DFT results

r²SCAN predicts that monoclinic LuY9Co8Al6 in Pm has an energy above competing phases of 68 meV/atom, a cohesive energy of 4.46 eV/atom and a states at Fermi level of 0.55 per eV per atom.
HSE06 gives monoclinic BaCoS2 in P21/m a calculated least direct gap of 2.23 eV and a calculated band gap with spin-orbit coupling of 2.12 eV.
HSE06 predicts that rhombohedral Ta15NbW16O87Te in R3m has a calculated band gap of 2.31 eV.
r²SCAN predicts that MgZn4Al6TiO16 in R-3m has a volume of 9.7 Å³ per atom.
r²SCAN predicts that orthorhombic UV2O8 in Pnma has a bulk modulus of 27 GPa.
r²SCAN predicts that hexagonal CoNi3 in P63/mmc has a density of 9.21 g/cm³, an energy above competing phases of 37 meV/atom, a cohesive energy of 4.65 eV/atom and a states at Fermi level of 1.29 per eV per atom.
HSE06 gives Cu2WS4 in P-42m a calculated least direct gap of 2.72 eV and a calculated band gap with spin-orbit coupling of 2.29 eV. Experiment gives Cu2WS4 (I-42m) a band gap of 2.1 eV (powder, diffuse reflectance).
r²SCAN predicts that triclinic Nd28C2O41 in P-1 has a volume of 15.6 Å³ per atom.
HSE06 predicts that trigonal KZn2ScSe4 in P-3m1 has a volume of 24.9 Å³ per atom.
r²SCAN+D4 predicts that trigonal BiTeI in P3m1 has a magnetic moment of 0.00 μB per atom.
r²SCAN predicts that a (10-10) slab of hexagonal InGaS3 in P61 has a surface energy of 0.47 J/m².
the study of adsorption in HSE06 (starting from r²SCAN+rVV10's structures) predicts that a (001) slab of monoclinic SrCa2GeI2 in C2 (slab: large) has an adsorption energy of CO by HSE06 of -0.60 eV.